DFT results

- Ga2BiAsO8 (space group Cmmm): BEEF-vdW atomic volume 11.2 Å3/atom
- CaPdCuP$_2$ (space group I$\bar{4}$m2): SG4 atomic volume 15.6 Å3/atom
- AuAg$_3$In$_2$ (space group Amm2): MACE-MPA-0 (machine-learned potential) atomic volume 19.5 Å3/atom
- zincblende cadmium sulphide (space group F$\bar{4}$3m), -0.5% uniaxial deformation along [001]: DFT-PBEsol atomic volume 24.7 Å3/atom [experimental value: unstrained CdS (F-43m): volume = 24.81 Å³/atom (diffraction)]
- 10H-silicon carbide (space group P3m1), (10$\bar{1}$0) plane strained biaxially by +0.5%: DFT-r2SCAN atomic volume 10.4 Å3/atom [experimental value: unstrained SiC (P3m1): volume = 10.34 Å³/atom (diffraction)]
- LaYCo (space group Immm), +0.8% uniaxial deformation along [100]: PET-OMat-S (machine-learned potential) atomic volume 26.3 Å3/atom
- Hf$_4$AuSnN$_2$ (space group P$\bar{6}$m2): r2SCAN+rVV10 atomic volume 16.1 Å3/atom
- Sc5YN6 (space group P-3m1): PET-OMAD-S (machine-learned potential) atomic volume 11.6 Å3/atom
- InZrTe (space group P4/nmm): DFT-r2SCAN atomic volume 30.2 Å3/atom
- Li$_4$CaSb$_2$ (space group R$\bar{3}$m): DFT (LDA) atomic volume 20.4 Å3/atom
- AuCuAl2Se4 (space group I-4): r2SCAN+D3(BJ) atomic volume 22.5 Å3/atom
- ZrZnGa (space group F-43m): vdW-DF-cx atomic volume 18.4 Å3/atom
- stannite Cu2CdSnSe4 (space group I-42m): BLYP atomic volume 27.6 Å3/atom [experimental value: volume = 24.26 Å³/atom (diffraction)]
- CaY$_3$Pt$_4$Cd$_2$ (space group C2): DFT-HSE06 atomic volume 21.9 Å3/atom
- LaAg2Al3 (space group P6/mmm): MACE-MPA-0 (machine-learned potential) atomic volume 20.0 Å3/atom
- CaLaPdAg (space group Amm2): DFT-r2SCAN atomic volume 26.1 Å3/atom